Fe5Pt3 (No. 119), under an applied pressure of 6 GPa by GGA-PBEsol → change in volume -2.959 %
Ba2HfOS3 (No. 71), biaxially strained by +0.5% in the (001) plane by SevenNet-0 (machine-learned potential) → volume 24.6 Å³ per atom
AgC5N6H3 (P21/c), +2.4% uniaxial strain along [001] by MS0 → volume 11.3 Å³ per atom [measured: unstrained AgC5N6H3 (P21/c): volume = 10.72 Å³/atom (273 K, diffraction)]
UCoP2 (No. 129), +1% uniaxial deformation along [001] by HSE06 → net moment 0.74 μB per atom